First-principles data

Task: estimate the r2SCAN result for SnAs2Se4 (I-4m2).
Answer: lattice constant a 5.567 Å, lattice constant c 11.03 Å, density 5.681 g/cm³ and mean distance to the nearest neighbour 2.687 Å

Q: What does PBEsol give for ordered Cd0.5Zn0.5Se (R3m) (+4.5% (0001) biaxial strain)?
A: The lattice constant a is 4.320 Å, the lattice constant c is 19.78 Å, the density is 5.232 g/cm³, the mean distance to the nearest neighbour is 2.523 Å, the shortest distance from Zn to its first shell of neighbours is 2.438 Å and the longest distance from Zn to its first shell of neighbours is 2.575 Å.

Task: estimate the PBE result for Mn2PBr (Cm) (+1% uniaxial strain along [100]).
Answer: lattice constant a 6.862 Å, lattice constant b 3.614 Å, lattice constant c 6.475 Å, density 4.581 g/cm³, mean distance to the nearest neighbour 2.404 Å and shortest distance from P to its first shell of neighbours 2.336 Å

Experiment gives CaCO3 (Pnma) a = 5.742, b = 4.961, c = 7.97 Å (diffraction, on the paper's own axes). Experiment gives unstrained CaCO3 (aragonite, Pnma) a density of 2.947 g/cm³ (pure).
Q: What does r2SCAN give for CaCO3 (Pnma) (+0.8% (001) biaxial strain)?
A: The lattice constant a is 6.655 Å, the lattice constant b is 8.585 Å, the lattice constant c is 4.387 Å, the density is 2.652 g/cm³, the mean distance to the nearest neighbour is 1.506 Å and the shortest distance from C to its first shell of neighbours is 1.283 Å.

Task: estimate the PBEsol result for CoPd (P-6m2) (+2.4% uniaxial deformation along [11-20]).
Answer: lattice constant a 2.649 Å, lattice constant c 4.165 Å, density 10.67 g/cm³, mean distance to the nearest neighbour 2.590 Å, shortest distance from Pd to its first shell of neighbours 2.590 Å and longest distance from Pd to its first shell of neighbours 2.716 Å

Task: estimate the PBE result for ordered Sn0.5Ge0.5Te (Cm).
Answer: lattice constant a 7.803 Å, lattice constant b 4.370 Å, lattice constant c 7.595 Å, density 6.054 g/cm³, mean distance to the nearest neighbour 2.927 Å and β of the conventional cell 109.0 °

Task: estimate the PBE result for ordered SrHf0.5Ti0.5O3 (P4/m).
Answer: lattice constant a 5.667 Å, lattice constant c 4.086 Å, density 6.297 g/cm³, mean distance to the nearest neighbour 2.132 Å, shortest distance from Hf to its first shell of neighbours 2.043 Å and longest distance from Hf to its first shell of neighbours 2.077 Å

Task: estimate the PBE+U result for EuAu2Al2 (P4/nmm).
Answer: lattice constant a 4.461 Å and lattice constant c 10.70 Å

In the lab, unstrained Ni3Pb2S2 (shandite, R-3m) shows a = 5.576, c = 13.658 Å. In the lab, unstrained Ni3Pb2S2 (β, shandite, R-3m) shows a density of 8.867 g/cm³ (X-ray).
Q: What does r2SCAN give for Ni3Pb2S2 (R-3m) (+1% (0001) biaxial strain)?
A: The lattice constant a is 5.688 Å, the lattice constant c is 13.49 Å, the density is 8.629 g/cm³, the mean distance to the nearest neighbour is 2.351 Å, the shortest distance from S to its first shell of neighbours is 2.165 Å and the longest distance from S to its first shell of neighbours is 2.165 Å.

Q: What does PBEsol give for InGaNAs (P3m1) (-1.2% uniaxial deformation along [0001])?
A: The lattice constant a is 3.762 Å, the lattice constant c is 6.113 Å, the density is 6.060 g/cm³, the mean distance to the nearest neighbour is 2.127 Å, the shortest distance from N to its first shell of neighbours is 1.940 Å and the longest distance from N to its first shell of neighbours is 1.940 Å.

Experiment gives MgSiO3 (enstatite, Pbca) a density of 3.19 g/cm³ (initial density before shock).
Q: What does PBE give for high-temperature clinoenstatite (MgSiO3) (C2/c)?
A: The lattice constant a is 10.18 Å, the lattice constant b is 8.836 Å, the lattice constant c is 5.367 Å, the density is 2.994 g/cm³, the mean distance to the nearest neighbour is 1.710 Å and the β of the conventional cell is 112.7 °.

Task: estimate the PBEsol result for WMo2Pt6 (C2/m) (-1.6% uniaxial deformation along [001]).
Answer: lattice constant a 9.168 Å, lattice constant b 2.763 Å, lattice constant c 11.23 Å, density 19.30 g/cm³, mean distance to the nearest neighbour 2.701 Å and shortest distance from Pt to its first shell of neighbours 2.688 Å

Q: What does r2SCAN give for TaVO5 (P2_1/m) (-1.5% (010) biaxial strain)?
A: The lattice constant a is 3.858 Å, the lattice constant b is 3.765 Å, the lattice constant c is 12.21 Å, the density is 5.839 g/cm³, the mean distance to the nearest neighbour is 1.806 Å and the shortest distance from Ta to its first shell of neighbours is 1.891 Å.

Experiment gives Mn6Ni16As7 (Fm-3m) a = 11.4 Å (diffraction).
Task: estimate the PBE result for Mn6Ni16As7 (Fm-3m).
Answer: lattice constant a 11.32 Å

Task: estimate the r2SCAN result for Ag2CuSn (P21/m) (-1.5% biaxial strain in the (010) plane).
Answer: lattice constant a 4.836 Å, lattice constant b 4.643 Å, lattice constant c 6.092 Å, density 9.662 g/cm³, mean distance to the nearest neighbour 2.743 Å and shortest distance from Sn to its first shell of neighbours 2.682 Å

When Sc2Si2O7 (C2/m) is measured, a = 6.505, b = 8.501, c = 4.68 Å (295 K, powder X-ray diffraction, on the paper's own axes). When unstrained Sc2Si2O7 (C2/m) is measured, the density is 3.39 g/cm³.
Q: What does PBEsol give for thortveitite (Sc2Si2O7) (+2% (001) biaxial strain)?
A: The lattice constant a is 6.616 Å, the lattice constant b is 8.672 Å, the lattice constant c is 4.619 Å, the density is 3.323 g/cm³, the mean distance to the nearest neighbour is 1.722 Å and the shortest distance from Si to its first shell of neighbours is 1.626 Å.

Q: What does PBEsol give for In2GeSiO7 (Cm) (+2% uniaxial strain along [010])?
A: The lattice constant a is 6.555 Å, the lattice constant b is 8.946 Å, the lattice constant c is 4.817 Å, the density is 5.322 g/cm³, the mean distance to the nearest neighbour is 1.767 Å and the shortest distance from Si to its first shell of neighbours is 1.611 Å.

Q: What does PBEsol give for an isolated sheet of CdMnCl4?
A: The lattice constant a is 3.715 Å, the lattice constant b is 6.466 Å, the mean distance to the nearest neighbour is 2.537 Å, the height between the outermost atoms is 2.845 Å, the shortest distance from Cd to its first shell of neighbours is 2.608 Å and the longest distance from Cd to its first shell of neighbours is 2.625 Å.

Task: estimate the PBEsol result for AuCu3Sn4 (P2/m) (-1.5% uniaxial strain along [100]).
Answer: lattice constant a 5.059 Å, lattice constant b 4.199 Å, lattice constant c 7.253 Å, density 9.295 g/cm³, mean distance to the nearest neighbour 2.597 Å and shortest distance from Au to its first shell of neighbours 2.529 Å

In the lab, unstrained Ti5Al2C3 (R-3m) shows a = 3.064, c = 48.23 Å (powder, X-ray diffraction).
Q: What does r2SCAN give for Ti5Al2C3 (R-3m) (-1.5% (0001) biaxial strain)?
A: The lattice constant a is 3.021 Å, the lattice constant c is 48.81 Å, the density is 4.253 g/cm³, the mean distance to the nearest neighbour is 2.244 Å, the shortest distance from Ti to its first shell of neighbours is 2.059 Å and the longest distance from Ti to its first shell of neighbours is 2.176 Å.

Task: estimate the PBE result for AuTlSeTe (P3m1) (2 GPa).
Answer: lattice constant a 4.438 Å, lattice constant c 7.286 Å, density 8.124 g/cm³, mean distance to the nearest neighbour 2.676 Å and mean distance from the Tl site to its 4 nearest neighbours 2.864 Å

Task: estimate the r2SCAN result for Cd3TeS2 (Cmc2_1) (+2.4% uniaxial deformation along [100]).
Answer: lattice constant a 13.28 Å, lattice constant b 7.368 Å, lattice constant c 7.001 Å, density 5.129 g/cm³, mean distance to the nearest neighbour 2.607 Å and shortest distance from Te to its first shell of neighbours 2.832 Å

Task: estimate the PBEsol result for RuIr4Co3 (P2).
Answer: lattice constant a 4.492 Å, lattice constant b 5.267 Å, lattice constant c 4.561 Å, density 17.11 g/cm³, mean distance to the nearest neighbour 2.594 Å and β of the conventional cell 109.7 °

Task: estimate the PBEsol result for ScBa2BiO6 (P4/mmm).
Answer: lattice constant a 4.210 Å, lattice constant c 8.384 Å, density 6.979 g/cm³, mean distance to the nearest neighbour 2.241 Å, shortest distance from O to its first shell of neighbours 2.068 Å and longest distance from O to its first shell of neighbours 2.124 Å

Measurements on unstrained SiS2 (I-42d) find a = 5.42, c = 8.718 Å (diffraction). Measurements on unstrained SiS2 (Ibam) find a density of 2020 kg/m³ (298 K).
Task: estimate the LDA result for tetragonal SiS2 (I-42d) (-1.5% (001) biaxial strain).
Answer: lattice constant a 5.287 Å, lattice constant c 8.809 Å, density 2.488 g/cm³, mean distance to the nearest neighbour 2.132 Å, shortest distance from S to its first shell of neighbours 2.132 Å and longest distance from S to its first shell of neighbours 2.132 Å

Measurements on Ge (P63/mmc) find a = 3.986, c = 6.577 Å (nanostructure, synchrotron X-ray diffraction). Measurements on Ge (α, Fd-3m) find a density of 5.32 g/cm³.
Q: What does PBEsol give for hexagonal-diamond Ge (P63/mmc)?
A: The lattice constant a is 3.997 Å, the lattice constant c is 6.589 Å, the density is 5.292 g/cm³, the mean distance to the nearest neighbour is 2.452 Å, the shortest distance from Ge to its first shell of neighbours is 2.452 Å and the longest distance from Ge to its first shell of neighbours is 2.466 Å.

Experimentally, MnNiO3 (R-3) has a = 4.905 Å (ilmenite, 298 K).
Q: What does PBEsol give for ilmenite-type MnNiO3 (R-3)?
A: The lattice constant a is 4.854 Å, the lattice constant c is 13.38 Å, the density is 5.901 g/cm³, the mean distance to the nearest neighbour is 1.882 Å, the shortest distance from Mn to its first shell of neighbours is 1.866 Å and the longest distance from Mn to its first shell of neighbours is 1.944 Å.

Q: What does PBEsol give for HfTa2TiSi4 (Pmmm) (at 5 GPa)?
A: The lattice constant a is 3.580 Å, the lattice constant b is 4.486 Å, the lattice constant c is 7.491 Å, the density is 9.669 g/cm³, the mean distance to the nearest neighbour is 2.572 Å and the shortest distance from Ta to its first shell of neighbours is 2.574 Å.

When AuO2F6 (P-1) is measured, a = 4.935, b = 4.98, c = 5.013 Å (single crystal, 151 K, single-crystal X-ray diffraction, on the paper's own axes).
Q: What does r2SCAN+D3(BJ) give for alpha-AuO2F6 (-2% uniaxial deformation along [100])?
A: The lattice constant a is 4.626 Å, the lattice constant b is 4.981 Å, the lattice constant c is 5.114 Å, the density is 5.096 g/cm³, the mean distance to the nearest neighbour is 1.751 Å and the shortest distance from Au to its first shell of neighbours is 1.915 Å.

Task: estimate the PBE result for ordered CdS0.5Se0.5 (P-4m2).
Answer: lattice constant a 4.291 Å, lattice constant c 12.12 Å, density 4.998 g/cm³, mean distance to the nearest neighbour 2.616 Å, shortest distance from S to its first shell of neighbours 2.582 Å and longest distance from S to its first shell of neighbours 2.584 Å

Q: What does PBEsol give for Al3Ta3N8 (Pm)?
A: The lattice constant a is 7.893 Å, the lattice constant b is 3.304 Å, the lattice constant c is 7.991 Å, the density is 6.576 g/cm³, the mean distance to the nearest neighbour is 1.899 Å and the β of the conventional cell is 116.9 °.

Q: What does PBEsol give for YSc4N5 (I4/m)?
A: The lattice constant a is 7.190 Å, the lattice constant c is 4.567 Å, the density is 4.765 g/cm³ and the mean distance to the nearest neighbour is 2.210 Å.